Simulation summary

AuAg12Sn3 (Amm2), neutral vacant Ag site (Va_Ag) (site 2 of 7), 32-site supercell, all Δμ = 0 relative to the elemental phases by r2SCAN meta-GGA => formation energy 0.39 eV
(10-11) HfMn6Sn6 surface (P6/mmm), 8.2 Å slab by DFT (PBEsol) => magnetic moment 1.10 μB/atom
Cs4RbCuO2Se (P4/mmm), substitutional F impurity at the O site (F_O), on 1 of 8 sublattice sites by HSE06 hybrid DFT => largest spin moment on one atom 0.073 μB
Co4InAl3 (Pmmm) by r2SCAN meta-GGA => volume 12.2 Å³/atom
Sr2Ca2Mg (I4/mmm) by optB88-vdW => density of states within about 0.2 eV of the Fermi level 1.078 states/eV per atom
AcCN2F (P21/m), substitutional Sb impurity at the C site (Sb_C), on 1 of 6 sublattice sites by SCAN+rVV10 (remark: doubtful: it includes the strain energy of another functional's geometry) => substitution energy 4.99 eV
Ag14InSn (P4/mmm) by DFT-LDA => density of states within about 0.4 eV of the Fermi level 0.285 states/eV per atom
cadmium metagermanate perovskite (Pnma), substitutional Bi impurity at the Ge site (Bi_Ge), on 1 of 8 sublattice sites by HSE06 hybrid DFT => substitution energy 3.77 eV
Cu3AsSe4 (I-42m), Be substituting for Cu (site 1 of 2), 1 in 12 by TM => density of states within about 0.4 eV of the Fermi level 0.392 states/eV per atom
Ca3Sn2PbHg3O6Cl6 (Cm) by WC (remark: doubtful: it includes the strain energy of another functional's geometry) => formation energy -1.68 eV/atom
eta-Mn3N2 (I4/mmm) by optB88-vdW => density of states within about 0.4 eV of the Fermi level 0.560 states/eV per atom, largest spin moment on one atom 3.127 μB [observed: ordered moment = 3.4 μB (for Mn, 11 K, neutron powder diffraction)]
MgSc2Ru4Al (P4/mmm) by r2SCAN meta-GGA => lattice constant a 4.406 Å, lattice constant c 6.249 Å
TiNbZn2 (P4/mmm), neutral Nb vacancy, 32-atom cell by DFT-LDA => density of states within about 0.4 eV of the Fermi level 0.812 states/eV per atom
(110) Zr2RuZn surface (P4/mmm), 9.2 Å slab by HSE06 hybrid DFT => work function 4.11 eV
CrIr (P-6m2), substitutional Pd impurity at the Ir site (Pd_Ir), on 1 of 18 sublattice sites by MVS => density of states within about 0.4 eV of the Fermi level 0.958 states/eV per atom
ordered Hf2In0.5Ga0.5 (P4/mcc), neutral In self-interstitial (In_i), 24-atom supercell by r2SCAN meta-GGA => density of states within about 0.4 eV of the Fermi level 0.710 states/eV per atom
Ti6FeGe2 (P-62m), neutral Ge vacancy, 27-atom cell by DFT (PBEsol) => mean outward shift of the defect site's first shell of neighbours -0.026 Å, largest shift of a host atom 0.043 Å
Hg4SSe3 (Pmm2), neutral Se-on-S antisite, 32-atom cell, from the pure elements by MS0 (remark: doubtful: it includes the strain energy of another functional's geometry) => formation energy -0.19 eV
La6Pd13Zn4 (Im-3m) by r2SCAN meta-GGA => density of states within about 0.4 eV of the Fermi level 0.383 states/eV per atom
Y3RuNi2 (P4/mmm) by MACE-MPA-0 (machine-learned potential) => formation energy -0.37 eV/atom
Mn2VCo6Ge3 (Immm) by r2SCAN meta-GGA => bulk modulus 206 GPa
ordered Sc0.2In0.8N (Cm), neutral N self-interstitial (N_i), 30-atom supercell by vdW-DF2 => net spin moment of the cell 1 μB, largest spin moment on one atom 0.457 μB
Ba2SiTe4 (Ama2) by DFT (PBEsol) => formation energy -1.05 eV/atom
ordered ZrTe0.75Se0.25 (Pm) by DFT (PBEsol) => mean distance from Te to its 6 nearest neighbours 2.916 Å, mean distance from Se to its 6 nearest neighbours 2.822 Å
TiTa2NbC4 (P4mm), substitutional Mo impurity at the Ta site (Mo_Ta) (site 1 of 2), on 1 of 8 sublattice sites by HSE06 hybrid DFT => density of states within about 0.4 eV of the Fermi level 0.256 states/eV per atom
ordered Al2.5Ga0.5NAs2 (Cm) by DFT (PBEsol) => volume 18.2 Å³/atom
CaCo2SiGe (I4mm), substitutional As impurity at the Si site (As_Si), on 1 of 5 sublattice sites by optB86b-vdW => density of states within about 0.4 eV of the Fermi level 0.559 states/eV per atom
V5W3Pd4 (I4mm) by DFT (PBEsol) => density of states within about 0.4 eV of the Fermi level 0.810 states/eV per atom, shear modulus (Hill average) 30.56 GPa, Young's modulus (Hill average) 87.72 GPa, highest zone-centre vibration of the computed cell 321.6 cm⁻¹, energy of mixing from V2Pd and W2Pd in the P4/nmm structure 35.17 meV/atom, Poisson's ratio (Hill average) 0.435
(110) Sc3Au2Cu surface (P4/mmm), 9.4 Å slab by BLYP => work function 2.71 eV
La2Ni3ZnSi4 (P-4m2), neutral Si antisite on the Ni site (Si_Ni) (4-fold site), 30-site supercell, all Δμ = 0 relative to the elemental phases by DFT (PBEsol) => formation energy 0.24 eV
(110) WCo3Al2 surface (P4/mmm), 7.7 Å slab by optPBE-vdW => density of states within about 0.2 eV of the Fermi level 0.838 states/eV per atom
ordered Mg0.25Cd0.25Hg0.25Zn0.25S (I-4) by MACE-MPA-0 (machine-learned potential) => bulk modulus 55 GPa